BaNd2CoS5 (I4/mcm): calculated and measured properties

Volume: calculated: DFT (r2SCAN) 23.33 Å³/atom | experiment: 22.71 Å³/atom (diffraction); 22.99 Å³/atom (diffraction)